DFT results

inverse perovskite Ti$_{3}$AlN by DFT-PBEsol → formation energy -1.06 eV atom⁻¹
orthorhombic Ti$_{2}$Mo$_{3}$Co$_{3}$ [Amm2] by DFT-r2SCAN → near-Fermi-level density of states (DOS, window half-width ≈ 0.2 eV) 1.258 states/eV per atom
rhombohedral HgZnSe$_{2}$ [R$\bar{3}$m] by PET-MAD-S 1.6 (machine-learned potential) → V/N 21.2 Å3/atom
rhombohedral Cd$_{3}$Hg$_{4}$S$_{4}$Se$_{3}$ [R3m] by Stillinger-Weber (force field) → elastic tensor component C$_{44}$ 24.60 GPa
SrPbSe2 [R-3m] by DFT-PBE → formation energy -1.30 eV atom⁻¹
tetragonal SrO$_{2}$ [I4/mmm], at 4 GPa by DFT-PBEsol → bulk modulus K 106 GPa
Bi2O2Se [I4/mmm] by DFT-PBE → formation energy -0.97 eV atom⁻¹; vs experiment: formation enthalpy = -437.7 kJ/mol (298 K, temperature dependence of measured decomposition pressure)
trigonal ScGaAlN$_{3}$ [P3m1], +5.4% shear strain between [1-100] and [11-20] by DFT-HSE06 → calculated smallest valence-to-conduction band gap at the same k-point 2.933 eV
rhombohedral SiC [R$\bar{3}$m] by DFT-PBEsol → elastic tensor component C$_{33}$ 500.7 GPa, elastic tensor component C$_{44}$ 115.5 GPa
rhombohedral Na$_{2}$Li$_{2}$OS [R3m] by MACE-MPA-0 (machine-learned potential) → elastic tensor component C$_{11}$ -361.3 GPa, elastic tensor component C$_{12}$ 433.6 GPa, elastic tensor component C$_{13}$ 24.26 GPa, elastic tensor component C$_{33}$ 70.56 GPa, elastic tensor component C$_{44}$ -40.31 GPa
Ir2Cu [Fm-3m] by SevenNet-0 (machine-learned potential) → lowest zone-center optical phonon frequency (negative if imaginary) 63.01 cm-1
orthorhombic PdAuSn$_{8}$ [C222] by RPBE (remark: doubtful) → near-Fermi-level density of states (DOS, window half-width ≈ 0.2 eV) 0.433 states/eV per atom
tetragonal RbTlF$_{4}$ [P4/mbm] by DFT-PBE → lowest zone-center optical phonon frequency (negative if imaginary) -84.31 cm-1, average high-frequency dielectric constant 2.451, directionally averaged long-wavelength refractive index 1.566
monoclinic K$_{2}$Hf$_{4}$Cr$_{2}$O$_{13}$ [C2/m] by DFT-r2SCAN → max. atomic spin moment m$_{s}$ 2.060 Bohr magnetons
CSi2 [I-4m2] by GFN1-xTB (tight binding) → bulk modulus K 152 GPa
cubic Rb$_{2}$SnBr$_{6}$, at 2 GPa by DFT-PBEsol (remark: doubtful) → static k value 7.4